Simulation summary

| crystal | symmetry | system | functional | remark | result | experimental value |
|---|---|---|---|---|---|---|
| scheelite-type scandium vanadate | - | Ni-on-vanadium substitution, sublattice concentration 1/4 | optB88-vdW | - | net spin moment of the cell 0.999 μB; largest spin moment on one atom 0.514 μB | - |
| ordered In0.5Al0.5P | I-42d | - | GW (G0W0@r²SCAN) | - | theoretical smallest direct gap 2.277 eV | In0.5Al0.5P (alloy, F-43m): smallest direct gap = 2.61 eV (film, 6e+17 carriers per cm³, p-type cladding layer in laser structure, photoreflectance) |
| clinoenstatite-type magnesium metagermanate | - | - | HSE | - | theoretical widest gap near the Fermi level 4.545 eV; theoretical gap between filled and empty levels 4.545 eV | MgGeO3 (Pbca): optical gap = 5.68 eV (polycrystal, 295 K, diffuse reflectance) |
| Co2Ti3Si3 | Cmcm | - | MACE-MPA-0 (machine-learned potential) | - | formation energy -0.79 eV per atom | - |
| V3SbRh12 | Im-3m | - | r²SCAN | - | volume 13.9 Å³ per atom | - |
| LaCuCoP2 | I-4m2 | (100) surface, 3.9 Å film | BLYP | doubtful: it includes the strain energy of another functional's geometry | surface energy 0.72 J/m² | - |
| RhAg2Zn5 | I4/mmm | (100) surface, 7.8 Å film | HSE | doubtful | density of states within about 0.2 eV of the Fermi level 0.202 states/eV per atom | - |
| Zr2Ti4C5 | R-3m | neutral Ti-on-Zr antisite, supercell size: 33 atoms, reference: pure elements | r²SCAN+SOC | doubtful: it includes the strain energy of another functional's geometry | formation energy 0.74 eV | - |
| GdPtP | - | (11-20) film, about 10 Å thick, with Y for the outermost Gd | r²SCAN | - | net magnetic moment 1.42 μB per atom | - |
| Lu2Si2O7 (lutetium pyrosilicate) | P21/m | neutral O vacancy defect (site 1 of 5), supercell size: 44 atoms, reference: pure elements | r²SCAN+rVV10 | - | formation energy 6.18 eV | - |
| Fe2Pd3Ni3 | Pmmm | Zn substituting for Ni (site 2 of 3), 1 in 12 | GGA-PBEsol | - | density of states within about 0.4 eV of the Fermi level 0.931 states/eV per atom; spin polarisation near the Fermi level -62.59 %; largest spin moment on one atom 3.121 μB | - |
| Al2Ir2FeMnHf2 | P-4m2 | vanadium-on-Mn substitution, sublattice concentration 1/4 | r²SCAN | - | substitution energy -0.37 eV | - |
| La3Ir3Ga2 | P21/m | neutral La vacancy (8-fold site), 32-atom cell | HSE | - | density of states within about 0.4 eV of the Fermi level 0.488 states/eV per atom | - |
| InMoO4 | C2/c | - | r²SCAN | - | volume 11.6 Å³ per atom | - |
| RbClF | I4/mmm | (100) surface, film 7.9 angstroms in thickness | MS-PBEl | - | theoretical band gap 2.99 eV | - |
| SnSr2Sb2 | P4/mbm | (100) surface, film 4.1 angstroms in thickness | LDA | - | density of states within about 0.2 eV of the Fermi level 1.282 states/eV per atom | - |